Calculated properties

Q: What does PBEsol give for anticotunnite lithium oxide (ε_[010] = +1%, uniaxial)?
A: The softest optical mode frequency at q = 0 (negative if unstable) is 155.7 cm-1, the average electronic part of the relative permittivity is 3.096 and the long-wavelength index of refraction (isotropic average) is 1.760.
In experiments on unstrained Li2O (Fm-3m), the electronic permittivity is 2.68 (infrared reflectivity) and the refractive index is 1.64 (at 590 nm).

Task: estimate the LDA result for Be5Ti (P6/mmm).
Answer: softest optical mode frequency at q = 0 (negative if unstable) 292.9 cm-1

Q: What does PBEsol give for Ga2BN2P (Imm2, orthorhombic) (ε_[001] = -1%, uniaxial)?
A: The softest optical mode frequency at q = 0 (negative if unstable) is 169.2 cm-1, the lattice thermal conductivity at 300 K, averaged over x, y and z is 79.86 W/m-K and the mean κ_lat of the monoisotopic crystal at T = 300 K is 85.56 W/m-K.

Task: estimate the PBEsol result for ZrCoAs (F-43m, cubic) ((001) in-plane biaxial strain of +2.4%).
Answer: softest optical mode frequency at q = 0 (negative if unstable) 198.3 cm-1, lattice thermal conductivity at 300 K, averaged over x, y and z 17.79 W/m-K, κ_lat ⊥ c at 300 K 16.88 W/m-K, phonon thermal conductivity along the c-axis at 300 K 19.60 W/m-K and mean κ_lat of the monoisotopic crystal at T = 300 K 18.33 W/m-K